Computed values

We ran OFR2 on ZnV2O4 (space group I41/amd) and found that its density of states within about 0.4 eV of the Fermi energy is 0.483 states/eV per atom and its highest spin moment of any atom is 1.631 μ_B. In experiments on it, the ordered moment is 0.65 μB (for V, 1.8 K, neutron powder diffraction). We ran r2SCAN+D3(BJ) on a sheet of In7GaSe5S3 (space group Pm) (1 layer) (remark: doubtful) and found that its ionization potential is 6.2 eV. When Fe₇Ni₂ (space group P-3m1, No. 164) is calculated with EAM (force field), the min. optical phonon freq. at Γ (imag. as negative) is 111.8 1/cm. When CuRb₅Sb₂ (space group R-3m, No. 166) is calculated with TASK (remark: doubtful), the direction-averaged hole mass mh (harmonic mean) is 1.860 m_0. When a vanadium-for-Si substitution (site 1 of 3) in Fe₁₁Si₅ (space group Pm-3m, No. 221) (20% V) is calculated with r2SCAN-L, the density of states within about 0.4 eV of the Fermi energy is 0.739 states/eV per atom, the spin polarization near the Fermi level is 20.93 %, the net μ_spin per cell is 14.66 μ_B and the highest spin moment of any atom is 2.620 μ_B. When LaNi₃Pt₂ (space group P6/mmm, No. 191) is calculated with r2SCAN+rVV10, the net magnetic moment μ is 0.3 Bohr magnetons per atom. When the (100) MgSiSr surface (space group Pnma, No. 62) (15.5 Å film) is calculated with r2SCAN+rVV10 (remark: doubtful: the gap is so narrow that the bands may be crossed or inverted), the computed minimum direct band gap is 0.144 eV. We ran PBEsol on the (11-20) Al₂GdSi₂ surface (space group P-3m1, No. 164) (6.3 Å film) and found that its density of states within about 0.2 eV of the Fermi energy is 0.426 states/eV per atom, its spin polarization near the Fermi level is -18.14 % and its highest spin moment of any atom is 6.986 μ_B. When Rh7Ni (space group Immm) is calculated with PBEsol, the volume per atom is 13 A^3/atom. When a neutral Ti antisite on the Zr site (next to 1 Ge and 4 Si) in GeSiTi₂Zr₂ (space group P4mm, No. 99) (24-atom cell) is calculated with MGGAC, the density of states within about 0.4 eV of the Fermi energy is 0.760 states/eV per atom. We ran optB86b-vdW on CCr₂Hf₄N₅ (space group P-3m1, No. 164) and found that its density of states within about 0.4 eV of the Fermi energy is 0.315 states/eV per atom, its spin polarization near the Fermi level is -1.42 % and its highest spin moment of any atom is 2.258 μ_B. We ran r2SCAN on MoOs₂Te₈W₃ (space group P1, No. 1) and found that its volume per atom is 26 A^3/atom.